Co3(N2H4)2(N3)6 (P21/c): theory against experiment

Volume: calculated: r2SCAN meta-GGA 10.78 Å³/atom | experiment: 11.05 Å³/atom (293 K, diffraction)